Calculated properties

Task: estimate the r2SCAN+rVV10 result for a Li4BaAs2(01-12) slab (R-3m).
Answer: surface formation energy 0.75 J/m²

Task: estimate the r2SCAN+rVV10 result for magnesium germanium arsenide (MgGeAs2) (I-42d).
Answer: bulk elastic modulus 61 GPa

Task: estimate the r2SCAN result for Sm2YAu3Sb4 (I-42d).
Answer: atomic volume 24.8 Å³/atom

Task: estimate the r2SCAN+rVV10 result for B2 thorium monotelluride.
Answer: elastic shear modulus 57 GPa and tensile modulus 142 GPa

Q: What does r2SCAN give for Hf13C8N3S3 (P3m1)?
A: The crystal density is 11.53 g cm⁻³, the energy relative to competing phases is 55 meV/atom, the cohesive energy per atom is 7.58 eV/atom and the D(EF) is 0.18 per eV per atom.

Task: estimate the HSE06 result for AlBPN (P3m1).
Answer: calculated band gap 2.05 eV

Task: estimate the PBEsol result for Sm4Re3Al5 (C2221).
Answer: atomic volume 19.5 Å³/atom

Task: estimate the r2SCAN+U result for vanadium dioxide (VO2) (C2/c) (remark: the magnetic order is undecided).
Answer: largest atomic magnetic moment 1.50 μ_B, magnetic polarization J 0.33 T and energy of the lowest non-ferromagnetic order relative to the ferromagnetic state 1 meV per magnetic atom

Q: What does HSE06+D3 give for Mg3ZnO3(OH)F (P-3m1)?
A: The heat of formation is -2.46 eV/atom.

Task: estimate the the study of a defect (r2SCAN, against HSE06's band edges, with one trapped carrier's self-interaction removed) result for an interstitial Li atom in LaBiMgTiO6 (R3).
Answer: defect formation energy (DFE) with EF at the center of the band gap, under defect-favoring growth conditions 2.03 eV and formation energy of interstitial Li at mid-gap, referenced to elemental Li -0.35 eV

Task: estimate the HSE06 result for lanthanum lutetium oxide (LaLuO3) (Cm).
Answer: calculated band gap 4.75 eV
In experiments on LaLuO3 (perovskite, Pnma), the optical gap is 5.6 eV.

Q: What does r2SCAN+rVV10 give for CaU2O2Cl10 (P-1)?
A: The net magnetization is 0.00 μ_B/atom.

Q: What does r2SCAN give for CeFeGe2 (Immm)?
A: The atomic volume is 19.0 Å³/atom.

Task: estimate the r2SCAN result for Li2BaGeS4 (I-42m).
Answer: atomic volume 22.6 Å³/atom

Task: estimate the r2SCAN+rVV10 result for ThGeS4 (I41/a).
Answer: atomic volume 22.4 Å³/atom

Task: estimate the r2SCAN result for an ordered Hg0.5Zn0.5Se0.75S0.25(012) slab (C2).
Answer: surface formation energy 0.31 J/m²

Task: estimate the HSE06 result for CaMoS4 (C2/m).
Answer: calculated band gap 1.90 eV

Task: estimate the r2SCAN result for strontium manganite (SrMnO3) (Pnma).
Answer: average surface energy γ_avg of the Wulff particle 0.87 J/m², area fraction of the dominant facet family in the Wulff shape 46 %, flatness of the equilibrium crystal shape 1.07, degree of elongation of the equilibrium particle shape 2.13, ECS sphericity 0.86 and formation energy of a 5 nm nanoparticle -2.507 eV/atom

Task: estimate the r2SCAN with spin-orbit coupling result for Rb4La4Ta6ReSbO28 (P1).
Answer: r2SCAN spin splitting at the valence band maximum 0.000 meV, r2SCAN k-linear spin-splitting coefficient at the VBM 0.06 eV Å, Rashba contribution to the spin texture at the valence band edge (r2SCAN) 45 %, r²SCAN VB-edge uniaxial spin fraction 95 % and overall weight of one spin axis in the VB-edge spin texture with the r2SCAN meta-GGA 95 %

Task: estimate the r2SCAN result for Ta2CN (P4/mmm).
Answer: atomic volume 10.8 Å³/atom

Q: What does r2SCAN+D4 give for a GeSeS(010) slab (Pc)?
A: The surface formation energy is 0.58 J/m².

Task: estimate the r2SCAN result for Nb2In4Ga (P4/mbm).
Answer: elastic shear modulus 68 GPa and tensile modulus 168 GPa

Task: estimate the r2SCAN result for the (20-21) surface of RuPtSn2 (P-3m1).
Answer: surface formation energy 1.18 J/m²

Task: estimate the r2SCAN result for Cu18Au6TlTe (Pmmm).
Answer: crystal density 11.70 g cm⁻³, energy relative to competing phases 35 meV/atom, cohesive energy per atom 3.68 eV/atom and D(EF) 0.28 per eV per atom

Q: What does r2SCAN give for Y2OsRh (Fm-3m)?
A: The elastic shear modulus is 55 GPa and the tensile modulus is 144 GPa.

Task: estimate the DD-r2SCANH with spin-orbit coupling result for CuAlSeS (I212121).
Answer: calculated band gap 2.94 eV

Task: estimate the r2SCAN result for Ba7I2F12 (I4/mmm).
Answer: crystal density 4.98 g cm⁻³, energy relative to competing phases 7 meV/atom and cohesive energy per atom 5.20 eV/atom

Task: estimate the r2SCAN result for Sc3GaO6 (R-3).
Answer: calculated band gap 4.95 eV

Task: estimate the r2SCAN+rVV10 result for Rb2ZnBe2Te4 (Ibam).
Answer: percentage of the positive CTE contribution offset by negative-Grüneisen modes at 300 K (r2SCAN) 0.00 %

Task: estimate the r2SCAN+U result for Ca8La8CuFe8Ta7O48 (P1).
Answer: net magnetization 0.10 μ_B/atom

Q: What does HSE06+D3 give for SbAsTeSeS (P21/c)?
A: The heat of formation is -0.14 eV/atom.

Q: What does r2SCAN give for PbO (P-43m)?
A: The atomic volume is 21.8 Å³/atom.
When PbO (P4/nmm) is measured, the volume is 19.65 Å³/atom (30 K, diffraction).